Computed values

In3GaP4 (No. 8), (010) slab, 10.2 Å film by r2SCAN -> electron affinity (EA) 3.77 eV
hexagonal Na3Bi (No. 194), neutral Na-site vacancy (V_Na) (11-fold site), 24-atom cell by r2SCAN -> average outward displacement of the defect's nearest neighbors -0.112 Å, largest displacement of a host atom 0.337 Å
C11b WSi2, (110) slab, 11.4 Å film by PW91 -> calculated VBM–CBM gap 0.00 eV [experiment: WSi2 (hexagonal, P6222): band gap = 0.4 eV (film, resistivity vs temperature)]
wurtzite BeSe, (11-20) slab, 3.7 Å film by LDA -> electron affinity (EA) 3.04 eV
NbWSSe3 (No. 25), substitutional Ta impurity at the Nb site (Ta_Nb) (next to 4 S and 2 Se), 1 in 4 by r2SCAN+rVV10+SOC (remark: doubtful: the cells may differ in a second way, such as a distortion that only some of them made, so their differences needn't come from the stated change) -> DOS within ~0.4 eV of E_F 0.355 states/eV per atom
HfZrNiP (No. 11), (010) slab, 7.2 Å film by PBEsol -> calculated VBM–CBM gap 0.00 eV
InGaBi2 (No. 115), (001) slab, 4.8 Å film by PBEsol -> average nearest-neighbour interatomic distance 2.995 Å, extent of the slab's atomic coordinates along the surface normal 3.610 Å, minimum interatomic distance 2.995 Å
zinc-blende GaP (F-43m), (110) surface, 9.7 Å film by WC -> electron affinity (EA) 4.44 eV [experiment: electron affinity = 3.74 eV ((110) face, photoemission ionisation energy less the band gap)]
InGaAlAs3 (No. 8), (010) slab, 8.3 Å film by PBE+D3 -> ionisation energy 5.03 eV
Al4P3N, sheet by LDA (remark: doubtful: it includes the strain energy of another functional's geometry) -> ΔE_mix vs. isostructural 2D AlN and 2D AlP 104.9 meV per atom
chalcopyrite AgAlTe2, (110) slab, 8.8 Å film by PBEsol (remark: doubtful: it includes the strain energy of another functional's geometry) -> surface energy σ 0.32 J/m2
Sb2SeTe2 (No. 160), 2D sheet, 3 layers by HSEsol (remark: doubtful) -> ionisation energy 4.39 eV
SnGe3Se2Te2 (No. 8) by PBEsol -> length of lattice vector a 13.58 Å, unit-cell parameter b 4.123 Å, lattice constant c 7.309 Å, density 6.187 g/cm^3, average nearest-neighbour interatomic distance 2.735 Å, cell angle beta (conventional cell) 100.5 deg
Al5P3As2 (No. 160), substitutional Sn impurity at the As site (Sn_As) (site 1 of 2), 1 in 8 by AM05 (remark: doubtful: the moment doesn't fit the electron count, so bands are partly filled on this k-mesh) -> total magnetic moment per cell 0.556 Bohr magnetons, maximum atom-resolved spin moment 0.193 Bohr magnetons
FeNiSi (No. 63) by PBEsol (remark: not the ground state) -> V/N 10.7 Å3/atom
Ni2B (I4/mcm), (101) surface, 6.4 Å film by PBE -> work function Φ 4.67 eV
InGaSe2 (No. 6) by HSE06@PBE -> calculated minimum direct band gap 1.126 eV
wurtzite InN (No. 186) by vdW-DF-C09 (remark: doubtful: it includes the strain energy of another functional's geometry) -> formation energy -0.19 eV per atom [experiment: formation enthalpy = -4.8 kcal/mol (298 K)]
MgCd3SnSiO8 (No. 160) by SevenNet-0 (machine-learned potential) -> formation energy -1.72 eV per atom
rhombohedral graphite (C), neutral lattice vacancy (V_C), under -0.75% of biaxial strain in the (0001) plane, 32-atom cell by PBE (remark: doubtful) -> total magnetic moment per cell 0.445 Bohr magnetons, maximum atom-resolved spin moment 0.066 Bohr magnetons
Ti2NBr (No. 187) by PBE -> DOS within ~0.2 eV of E_F 0.637 states/eV per atom, mean Fermi velocity ⟨v_F⟩ 2.524 10⁵ m/s, isotropic shear modulus μ (Hill approximation) 86.79 GPa, polycrystalline Young's modulus (Hill) 211.7 GPa, C11 274.5 GPa, C12 63.73 GPa
Cd4ZnS2Se3 (Imm2) by Stillinger-Weber (force field) -> V/N 25.5 Å3/atom
NaH (Fm-3m) by PBEsol -> V/N 13.7 Å3/atom [experiment: volume = 14.53 Å³/atom (diffraction)]
Sc4In2AlGa3N10 (No. 8) by SevenNet-l3i5 (machine-learned potential) -> speed of sound (shear waves, polycrystal) 3.698 km s⁻¹, Debye temperature Θ_D from the average sound velocity 553.4 K
antiperovskite La3InC, substitutional S impurity at the C site (S_C), 25% S by PBEsol -> DOS within ~0.4 eV of E_F 0.664 states/eV per atom
Nb2CN (No. 6), substitutional W impurity at the Nb site (W_Nb) (site 5 of 8), 1 in 16 by r2SCAN -> relative change in mean atomic volume -0.547 %
Zr3HfSe8 (No. 25), 2D sheet, 2 layers by PBE+D3(BJ) -> calculated minimum direct band gap 0.816 eV
L10 FeNi (No. 123), (110) slab, 3.5 Å film by PBEsol -> magnetic moment per atom 1.82 μB/atom
cubic CoSe2 by PBEsol (remark: doubtful: it includes the strain energy of another functional's geometry) -> formation energy -0.26 eV per atom [experiment: formation enthalpy = -105.5 kJ/mol (298.15 K, selected mean of calorimetric and electrochemical cell values)]
corundum-type In2O3 (No. 167), (0001) slab, 19.3 Å film by PBE (remark: doubtful: it includes the strain energy of another functional's geometry) -> surface energy σ 1.11 J/m2
PtCuAl4 (No. 97), substitutional Fe impurity at the Al site (Fe_Al), 1 in 16 by PBE -> DOS within ~0.4 eV of E_F 0.437 states/eV per atom, spin polarization near E_F -12.53 %, total magnetic moment per cell 2.545 Bohr magnetons, maximum atom-resolved spin moment 2.595 Bohr magnetons
HfTaC2 (No. 166) by r2SCAN+SOC -> DOS within ~0.2 eV of E_F 0.269 states/eV per atom, mean Fermi velocity ⟨v_F⟩ 7.769 10⁵ m/s